Computed values

CuPd2F6 in #136 by DFT-r2SCAN (remark: the magnetic order is undecided) → largest atomic moment 1.36 μB, magnetisation 0.00 T
Li2La2Co15 in R-3m by DFT-r2SCAN → largest atomic moment 1.90 μB, magnetisation 1.12 T, size of the spin polarisation at Fermi level 62 %
LaMn2TaO6 in P21 by r²SCAN+U → largest atomic moment 4.18 μB, magnetisation 0.00 T, lead of parallel spins over the best other order -25 meV per magnetic atom
Y2PbB2 in #187 by DFT-r2SCAN → largest atomic moment 0.07 μB, magnetisation 0.05 T, size of the spin polarisation at Fermi level 11 %, lead of parallel spins over the best other order 6 meV per magnetic atom
Li3Ni3FeO8 in #12 by r²SCAN+U → largest atomic moment 3.98 μB, magnetisation 0.26 T, lead of parallel spins over the best other order -27 meV per magnetic atom
LiCr3O6 in #146 by r²SCAN+U → largest atomic moment 2.20 μB, magnetisation 0.87 T, size of the spin polarisation at Fermi level 100 %, lead of parallel spins over the best other order 10.5 meV per magnetic atom
TlMnF3 in Pm-3m by DFT-HSE06 → largest atomic moment 4.29 μB, magnetisation 0.00 T, lead of parallel spins over the best other order -26 meV per magnetic atom [measured: ordered moment = 4.9 μB (for Mn, neutron powder diffraction)]
TlMoCl6 in #148 by r²SCAN+U+rVV10 → largest atomic moment 2.10 μB, magnetisation 0.00 T, lead of parallel spins over the best other order -11 meV per magnetic atom
La2Cu2O5 in #15 by r²SCAN+rVV10 → largest atomic moment 0.47 μB, magnetisation 0.00 T, lead of parallel spins over the best other order -68.4 meV per magnetic atom
MnBe4Zn in #216 by DFT-PBE → largest atomic moment 2.56 μB, magnetisation 0.55 T, size of the spin polarisation at Fermi level 67 %, lead of parallel spins over the best other order 94 meV per magnetic atom
VReF6 in R-3 by r²SCAN+U → largest atomic moment 2.21 μB, magnetisation 0.00 T, lead of parallel spins over the best other order -64.9 meV per magnetic atom
GdLuAsS in #160 by DFT-r2SCAN → largest atomic moment 7.03 μB, magnetisation 0.00 T, size of the spin polarisation at Fermi level 0.0 %, lead of parallel spins over the best other order -9 meV per magnetic atom
ilmenite CoMnO3 by DFT-PBE → largest atomic moment 2.34 μB, magnetisation 0.00 T, size of the spin polarisation at Fermi level 100 %, lead of parallel spins over the best other order -171 meV per magnetic atom [measured: saturation magnetisation = 0.161 T (ilmenite, 298 K)]
GdAuS2 in #12 by DFT-r2SCAN → largest atomic moment 6.96 μB, magnetisation 0.00 T, lead of parallel spins over the best other order -3 meV per magnetic atom
K2CrMoO2F4 in #12 by DFT-PBE → largest atomic moment 2.82 μB, magnetisation 0.00 T, lead of parallel spins over the best other order -28 meV per magnetic atom
K2Ti2F9 in #1 by r²SCAN+U → largest atomic moment 0.64 μB, magnetisation 0.06 T, lead of parallel spins over the best other order 0.0 meV per magnetic atom
β-sodium ferrite by PBE0 → largest atomic moment 3.74 μB, magnetisation 0.00 T, lead of parallel spins over the best other order -282 meV per magnetic atom [measured: ordered moment = 4.2 μB (β, for Fe, 290 K); NaFeO2 (R-3m): saturation moment per atom = 1.25 μB (in a saturating field, pulsed-field magnetization to 25 T)]
Ni7In2Si8O26 in P1 by r²SCAN+U (remark: the magnetic order is undecided) → largest atomic moment 1.72 μB, magnetisation 0.05 T
manganese(III) sulfate in #19 by r²SCAN+U (remark: the magnetic order is undecided) → largest atomic moment 3.39 μB, magnetisation 0.00 T, lead of parallel spins over the best other order 0.0 meV per magnetic atom
NiRhF4 in #12 by r²SCAN+U → largest atomic moment 1.72 μB, magnetisation 0.00 T, lead of parallel spins over the best other order -17 meV per magnetic atom
MnFeAl2 in #139 by DFT-r2SCAN → largest atomic moment 3.24 μB, magnetisation 0.00 T, size of the spin polarisation at Fermi level 0.0 %, lead of parallel spins over the best other order -29.4 meV per magnetic atom [measured: MnFeAl2 (alloy, Pm-3m): saturation moment per atom = 0.44 μB (2 K, SQUID)]
MnF4 in I41md by r²SCAN+U → largest atomic moment 2.38 μB, magnetisation 0.61 T, lead of parallel spins over the best other order 1.3 meV per magnetic atom
lithium iron(III) oxide in #15 by r²SCAN+U → largest atomic moment 3.90 μB, magnetisation 0.00 T, lead of parallel spins over the best other order -114.2 meV per magnetic atom [measured: LiFeO2 (tetragonal, I41/amd): ordered moment = 4.5 μB (for Fe, 77 K)]
MnFeO3 in #9 by r²SCAN+U → largest atomic moment 3.87 μB, magnetisation 0.00 T, lead of parallel spins over the best other order -133 meV per magnetic atom
AlCrO2 in #166 by r²SCAN+U → largest atomic moment 2.98 μB, magnetisation 0.00 T, size of the spin polarisation at Fermi level 0.0 %, lead of parallel spins over the best other order -415 meV per magnetic atom
Rb2NaNiCl6 in Fm-3m by r²SCAN+rVV10 → largest atomic moment 1.02 μB, magnetisation 0.05 T, size of the spin polarisation at Fermi level 100 %, lead of parallel spins over the best other order 13.3 meV per magnetic atom
Eu2MgF6 in #147 by DFT-r2SCAN (remark: the magnetic order is undecided) → largest atomic moment 6.78 μB, magnetisation 1.41 T, lead of parallel spins over the best other order 0.0 meV per magnetic atom
Pr4Co2O9 in #3 by r²SCAN+U (remark: 4f moments left out) → largest atomic moment 2.94 μB
YBeB in P63/mmc by DFT-r2SCAN → largest atomic moment 0.09 μB, magnetisation 0.07 T, size of the spin polarisation at Fermi level 34 %, lead of parallel spins over the best other order 22 meV per magnetic atom
CuRh2O6 in #58 by DFT-r2SCAN → largest atomic moment 0.85 μB, magnetisation 0.00 T, lead of parallel spins over the best other order -20 meV per magnetic atom
CrAsTe in #31 by DFT-PBE → largest atomic moment 2.75 μB, magnetisation 0.52 T, size of the spin polarisation at Fermi level 38 %, lead of parallel spins over the best other order 9.9 meV per magnetic atom
Cs2KCeCl6 in #225 by DFT-r2SCAN → largest atomic moment 0.99 μB, magnetisation 0.03 T, lead of parallel spins over the best other order 0.0 meV per magnetic atom